DFT results

At the r2SCAN meta-GGA level, La2SnAs (space group #63) shows a bulk elastic modulus of 62 GPa.
At the r2SCAN meta-GGA level, pyrochlore Mn2Sb2O7 shows a V/N of 11.9 Å^3/atom. Measurements on Mn2Sb2O7 (P3121) find a volume of 11.81 Å³/atom (diffraction).
According to r²SCAN+rVV10, the (102) GeC6As2H18Cl4 surface (space group #14) has a specific surface energy of 0.15 J m-2.
According to BEEF-vdW, on RPBE's structures, the (10-10) Ta3GaC2 surface (space group #194) has a BEEF-vdW oxygen adsorption energy E_ads of -1.59 eV.
According to PBE0, ZrGeO4 (space group I41/a) has a computed smallest valence-to-conduction band separation at the same k-point of 6.74 eV and a density ρ of 6.07 g/cm³.
According to r2SCAN meta-GGA, the (001) Mn2FeZnN surface (space group #123) has a specific surface energy of 1.58 J m-2.
According to the study of doping limits (r²SCAN+rVV10, against HSE06's band edges), senarmontite (Sb2O3) has an n-type doping limit below the conduction band minimum of 0.49 eV and a p-type doping limit above the VBM of 1.34 eV.
According to r2SCAN meta-GGA, MgTa2O6 (space group #136) has a formation enthalpy of -3.13 eV per atom.
According to HSE06+D3, Bi3AsTe3 (space group #11) has a magnetization M of 0.00 μB/atom.
At the DD-RSH-CAM with spin-orbit coupling level, ordered Mg0.5Cd0.25Zn0.25O (space group #31) shows a computed energy by which the lowest direct gap exceeds the band gap with the DD-RSH-CAM functional of 0.00 eV.
At the r²SCAN+U level, Cs2WF7 (space group #15) shows a modulus of rigidity (G) of 5 GPa and an E of 15 GPa.
According to r2SCAN meta-GGA, the (010) Ba2CrO4 surface (space group #14) has a specific surface energy of 0.71 J m-2.
At the r2SCAN meta-GGA level, neutral Vac_Pt in ScPt8 (space group #139) shows a vacancy-induced change in total magnetic moment of 0.00 μB.
According to r²SCAN+U, scaled to measurement, K2ZnAlF7 (space group #74) has a photoluminescence (PL) emission energy of divalent manganese from r2SCAN with a Hubbard U correction of 2.21 eV.
According to DFT (PBEsol), CeCu4Al (space group #65) has a formation enthalpy of -0.22 eV per atom.
At the B3LYP level, GaAl26P27 (space group #216) shows a magnetization M of 0.00 μB/atom.